Computed values

Compound	Symmetry	Case	measured	Functional	Remark	Result
tetragonal Ti5C2N3	I4/mmm, tetragonal	+0.5% biaxial strain in the (110) plane	-	PET-MAD-S 1.6 (machine-learned potential)	-	atomic volume 9.9 A^3/atom
orthorhombic Co6GeSi5	Pmm2, orthorhombic	-	-	SevenNet-l3i5 (machine-learned potential)	-	atomic volume 11.4 A^3/atom
CdBe3F8	C2/m	-	-	HSE06@PBE	-	theoretical Eg 7.68 eV
rhombohedral yttrium scandate	R-3c, rhombohedral	-	-	MACE-MPA-0 (machine-learned potential)	-	relative total energy (R-3 phase taken as zero) 65.76 meV per atom
In2AlGaSb3As	Cm	-	-	r2SCAN meta-GGA	-	density ρ 5.245 g cm⁻³; mean nearest-neighbour distance 2.608 Å; lattice constant a 14.63 Å; lattice parameter b 4.413 Å; c-axis lattice parameter 7.630 Å; conventional unit cell angle β 99.85 deg
trigonal ordered W0.375Mo0.625N	P-3m1, trigonal	-	-	PET-OMat-S (machine-learned potential)	without LO-TO splitting	highest optical phonon frequency at Γ 617 1/cm
hexagonal manganese arsenide	P63/mmc, hexagonal	-	saturation moment per atom 1.7 μB (NiAs type, extrapolated to 0 K, magnetization)	DFT (PBEsol)	-	magnetic moment per atom 1.26 μB/atom
rhombohedral RuTiO3	R3c, rhombohedral	-1% uniaxial strain along [0001]	-	MACE-MPA-0 (machine-learned potential)	-	strain-induced change in total energy 0.412 meV per atom; uniaxial normal stress (compression negative) -1.306 GPa
hexagonal ReWS4	P-6m2, hexagonal	at 3 GPa	-	PW91	-	mean density of states in a window of roughly ±0.2 eV centred on EF 0.562 states/eV per atom; maximum local spin moment 0.000 μ_B
nitratine (NaNO3)	R-3c	+1.5% biaxial strain in the (11-20) plane	unstrained NaNO3 (R-3c): density 2.257 g/cm³ (given as specific gravity); unstrained NaNO3 (calcite type, R-3c): a = 5.07, c = 16.81 Å (single crystal, Laue X-ray diffraction)	DFT (PBE)	-	lattice constant a 5.209 Å; c-axis lattice parameter 17.29 Å; density ρ 2.109 g cm⁻³; mean nearest-neighbour distance 1.504 Å; d_min(N–first shell) 1.268 Å; distance from nitrogen to the furthest atom in its first coordination sphere 1.269 Å
orthorhombic CdHgSeTe	Pmm2, orthorhombic	-	-	DFT-LDA	without LO-TO splitting	highest optical phonon frequency at Γ 187 1/cm
wurtzite indium arsenide	P63mc, hexagonal	-	InAs (F-43m): volume 27.79 Å³/atom (diffraction)	DFT (PBE)	-	atomic volume 29.6 A^3/atom
cubic selenium	Pm-3m, cubic	-	Se (P21/c): volume 29.25 Å³/atom (150 K, diffraction)	PET-OMAD-S (machine-learned potential)	-	atomic volume 21.6 A^3/atom
lead selenide	-	freestanding sheet	-	WC	doubtful	E_vac − E_VBM 6.41 eV
cubic TaGaBa2O6	Fm-3m, cubic	-	-	MACE-MPA-0 (machine-learned potential)	-	atomic volume 13.6 A^3/atom
half-Heusler TiNiSn	F-43m	-	-	SevenNet-0+D3(BJ) (machine-learned potential)	-	formation energy from the elements -0.58 eV per atom
trigonal Cd7MgS6Se2	P3m1, trigonal	-	-	DFT-LDA	-	effective mass of electrons 0.09 mₑ
YScAlN3	Imm2	on the lattice of YScGaN3	-	r2SCAN meta-GGA	-	theoretical Eg 1.02 eV
monoclinic ordered Hf0.5Zr0.5O2	P21/m, monoclinic	+2.25% shear strain between [100] and [010]	-	DFT (PBE)	doubtful	directionally averaged hole effective mass (harmonic mean) 1.628 mₑ
HfZr3O8	P-4m2	-	-	DFT (PBEsol)	-	theoretical min. direct gap 4.118 eV
tetragonal ordered Zr0.75Ti0.25O2	P4/mmm, tetragonal	-	-	DFT (PBEsol)	-	directionally averaged hole effective mass (harmonic mean) 0.636 mₑ
tetragonal ZrOSe	I-4m2, tetragonal	-	-	SevenNet-0 (machine-learned potential)	-	atomic volume 21.2 A^3/atom
beta-sodium bisulfate	-	-	-	DFT (PBE)	-	effective mass of electrons 0.56 mₑ
SrMnSbF	P4/nmm	-0.75% biaxial strain in the (001) plane	-	DFT (PBEsol)	-	magnetic moment per atom 0.00 μB/atom
tetragonal HgLi2SiTe4	I-42m, tetragonal	-	-	SevenNet-0 (machine-learned potential)	-	shear modulus (VRH average) 8.81 GPa; VRH Young's modulus 23.60 GPa; C11 36.55 GPa; C12 23.36 GPa; C13 19.30 GPa; C33 27.90 GPa
hexagonal lanthanum oxide	P-3m1, trigonal	+3% biaxial strain in the (0001) plane, other dimensions held	unstrained La2O3 (P-3m1): electronic permittivity 4 (refractive index squared)	DFT (PBE)	-	min. optical phonon freq. at Γ (imag. as negative) 89.33 1/cm; average ε∞ 4.739
zinc-blende indium phosphide	-	-	volume 25.27 Å³/atom (diffraction)	DFT (PBEsol)	-	atomic volume 25.3 A^3/atom
HfZr3S4O4	Cmmm	-	-	DFT (PBE)	-	formation energy from the elements -2.35 eV per atom
rhombohedral PbCdRh2Li4	R3m, rhombohedral	-	-	DFT (PBE)	-	formation energy from the elements -0.26 eV per atom
cubic NiCoRuHf	F-43m, cubic	-	-	PBE+rVV10L	-	formation energy from the elements -0.15 eV per atom
rhombohedral Al4P2AsSb	R3m, rhombohedral	-	-	GFN1-xTB (tight binding)	-	K0 70 GPa
monoclinic Ni2Pt	P2/m, monoclinic	+1% biaxial strain in the (001) plane	-	EAM (force field)	-	strain-induced change in total energy 2.371 meV per atom; average in-plane stress (σxx + σyy)/2 (tensile > 0) 3.117 GPa